{"formula": "zircon-type VGdO₄", "xc": "r2SCAN+rVV10", "elastic constant C33 [GPa]": 319, "elastic constant C44 [GPa]": 46.1, "elastic constant C66 [GPa]": 13.3}
{"formula": "SnCaSiO₅", "sg": "C2/c", "xc": "vdW-DF-cx", "formation energy [eV per atom]": -2.62}
{"formula": "cubic BaZrO3", "sg": "Pm-3m", "expt.": "a = 4.194 Å (perovskite)", "xc": "BEEF-vdW", "lattice constant a [Å]": 4.239}
{"formula": "CoP", "sg": "Pnma", "xc": "HSEsol", "net magnetic moment [μB per atom]": 0.16}
{"formula": "IrGe", "sg": "Pnma", "expt.": "volume = 15.37 Å³/atom (diffraction)", "xc": "vdW-DF-cx", "volume [Å³ per atom]": 15.5}
{"formula": "Hf₃Ge₂", "sg": "P4/mbm", "xc": "PET-OMATPES (a learned potential that was trained on r2SCAN), at its own relaxed structure and not DFT's", "formation energy [eV per atom]": -0.77}
{"formula": "CuAs₂O₄", "sg": "P4₂/mbc", "xc": "PBEsol, harmonic, on the crystal relaxed again in that", "highest phonon at Γ with LO-TO splitting [cm⁻¹]": 750}
{"formula": "ZnSeO3", "sg": "Pbca", "expt.": "a = 6.225, b = 11.976, c = 7.188 Å (diffraction, on the paper's own axes)", "xc": "optB86b-vdW", "lattice constant a [Å]": 6.232, "lattice constant b [Å]": 12.068, "lattice constant c [Å]": 7.139}
{"formula": "scheelite WSrO₄", "sg": "I4₁/a", "xc": "DFT (LDA)", "volume [Å³ per atom]": 13.7}
{"formula": "monoclinic CuF₂", "sg": "P2₁/c", "expt.": "ordered moment = 0.75 μB (monoclinic distorted rutile, for Cu, neutron powder diffraction)", "xc": "HSEsol", "spin moment of Cu [μB]": 0.81}
{"formula": "vacancy-ordered double perovskite Cs2TeBr6", "sg": "Fm-3m", "case": "on the r2SCAN+rVV10 structure", "expt.": "optical gap = 1.9 eV (powder, absorption edge)", "xc": "HISS", "theoretical band gap [eV]": 2.71}
{"formula": "MoI2", "sg": "Cmce", "expt.": "formation enthalpy = -105 kJ/mol", "xc": "r2SCANh", "formation energy [eV per atom]": -0.51}
{"formula": "Li2Pd3B", "sg": "P4332", "expt.": "volume = 12.83 Å³/atom (diffraction)", "xc": "DFT-r2SCAN", "volume [Å³ per atom]": 12.9}
{"formula": "CdCl2-type NiI₂", "expt.": "formation enthalpy = -96.42 kJ/mol (298.15 K, value selected in a critical review of measurements)", "xc": "revPBE+D3", "remark": "D3 may have made this false", "formation energy [eV per atom]": -0.13}
{"formula": "half-Heusler CoZrSb", "xc": "HSE06+D3", "theoretical band gap [eV]": 1.68}
{"formula": "Th₂Se₅", "sg": "Pbcn", "expt.": "a = 7.922, b = 10.716, c = 7.938 Å (diffraction, on the paper's own axes)", "xc": "BLYP", "lattice constant a [Å]": 8.210, "lattice constant b [Å]": 10.963, "lattice constant c [Å]": 8.214}
{"formula": "Mo₃Zn₂O₈", "sg": "P6₃mc", "expt.": "a = 5.784, c = 9.9 Å (293 K, diffraction)", "xc": "optB86b-vdW", "lattice constant a [Å]": 5.779, "lattice constant c [Å]": 9.953}
{"formula": "TbN", "sg": "Fm3̄m", "xc": "r2SCAN+D3", "isotropic shear modulus [GPa]": 132, "isotropic Young's modulus [GPa]": 317, "isotropic Poisson's ratio": 0.198, "elastic constant C11 [GPa]": 365, "elastic constant C12 [GPa]": 80.4, "elastic constant C13 [GPa]": 80.4}
{"formula": "ThCr2Si2-type Pd₂LaAs₂", "xc": "vdW-DF3-opt2", "formation energy [eV per atom]": -0.91}
{"formula": "Cs3Sb2I9", "sg": "P-3m1", "case": "on the r2SCAN+rVV10 structure", "xc": "G0W0@r2SCAN, plus r2SCAN's shift by spin-orbit coupling", "theoretical least direct gap [eV]": 2.26}
{"formula": "CuSO4·5H2O", "sg": "P-1", "expt.": "volume = 8.55 Å³/atom (295 K, diffraction)", "xc": "DFT-r2SCAN", "volume [Å³ per atom]": 8.5}
{"formula": "Fe₅Eu₃O₁₂ garnet", "expt.": "volume = 12.20 Å³/atom (diffraction)", "xc": "DFT-PBEsol", "volume [Å³ per atom]": 11.7}
{"formula": "LiFePO4", "sg": "Pnma", "expt.": "formation enthalpy = -1616 kJ/mol (triphylite, 298 K)", "xc": "r2SCANh", "formation energy [eV per atom]": -2.32}
{"formula": "monoclinic Ti₂La₂O₇", "xc": "HSE06+D3", "electronic permittivity": 4.79}
{"formula": "C40 NbSi₂", "sg": "P6₂22", "xc": "revPBE+D3", "net magnetic moment [μB per atom]": 0.00}
{"formula": "chalcopyrite ZnSiP₂", "expt.": "static permittivity = 11.2", "xc": "DFT-PBEsol", "static dielectric constant": 12.5}
{"formula": "A15 V₃Si", "expt.": "formation enthalpy = -37 kcal/mol (A15, 298 K)", "xc": "PET-OMat (a learned potential that was trained on PBE), at its own relaxed structure and not DFT's", "formation energy [eV per atom]": -0.47}
{"formula": "BiTl₂P₂S₇", "sg": "C2/c", "xc": "r2SCAN-L", "lattice constant a [Å]": 23.330, "lattice constant b [Å]": 6.758, "lattice constant c [Å]": 18.836, "cell angle β [degrees]": 120.57}
{"formula": "cadmium thiogallate (Ga₂CdS₄)", "case": "geometry optimized with r2SCAN", "expt.": "smallest direct gap = 3.25 eV (thiogallate, 300 K, forbidden transition, optical)", "xc": "QSGW", "theoretical least direct gap [eV]": 4.23}
{"formula": "B20 PtAl", "sg": "P213", "expt.": "formation enthalpy = -47.95 kcal/mol (298 K)", "xc": "DFT-PBE", "formation energy [eV per atom]": -1.04}
{"formula": "Heusler alloy TiRu₂Ge", "xc": "DFT (LDA)", "theoretical band gap [eV]": 0.00}
{"formula": "Lu₅Si₃", "sg": "P6₃/mcm", "expt.": "a = 8.21, c = 6.14 Å (Mn5Si3 type)", "xc": "r2SCANh", "lattice constant a [Å]": 8.201, "lattice constant c [Å]": 6.142}